First-principles data

rhombohedral InAlO3 (R3c, #161), ε_biax = +2.25% in the (0001) plane; GGA-PBEsol; cell volume per atom: 10.5 A^3/atom
hexagonal close-packed aluminum, at 4.5 GPa; AM05; cell volume per atom: 15.4 A^3/atom [experiment: Al (Fm-3m) at ambient pressure: volume 16.41 Å³/atom (diffraction)]
hexagonal La3AgSiS7 (P63, #173); PET-OMat-S (machine-learned potential); cell volume per atom: 23.2 A^3/atom [experiment: volume 22.67 Å³/atom (293 K, diffraction)]
trigonal HfZr2O6 (P-3m1, #164); GW (G0W0@PBE); calculated bandgap: 4.84 eV
CuPt-ordered InGaP2 (R3m); MACE-MPA-0 (machine-learned potential) (remark: without LO-TO splitting); top zone-centre optical mode: 341 1/cm [experiment: InGaP2 (alloy, F-43m): highest zone-centre phonon 372 cm⁻¹ (infrared transmission)]
BaSrTi2O6 (I4mm), +2% uniaxial strain along [100]; GGA-PBEsol; cell volume per atom: 12.4 A^3/atom
orthorhombic SiSe2 (Ibam), +0.5% biaxial strain in the (100) plane; LDA; electron effective mass m*: 0.55 mₑ
YAl2 (Fd-3m), +1% biaxial strain in the (001) plane, other dimensions held; GGA-PBEsol; density of electronic states g(E) within roughly 0.2 eV on either side of the Fermi level: 0.600 states/eV per atom
Ta4MoC5 (R-3m), +0.75% biaxial strain in the (10-10) plane; CHGNet 0.3.0 (machine-learned potential); E_strain: 0.947 meV/atom; average of the two in-plane principal stresses (tension taken as positive): 1.726 GPa
trigonal BSbO4 (P3121, #152); GGA-PBE; cell volume per atom: 12.1 A^3/atom
orthorhombic In3P2As (Imm2, #44); LDA; lattice parameter a: 4.174 Å; b: 12.52 Å; c-axis lattice parameter: 5.895 Å; density: 5.191 g/cc; average distance from each atom to its closest neighbor: 2.539 Å
BaSrZr2O6 (P4/mmm), +1% biaxial strain in the (001) plane; r²SCAN; E_strain: 3.038 meV/atom; average of the two in-plane principal stresses (tension taken as positive): 3.550 GPa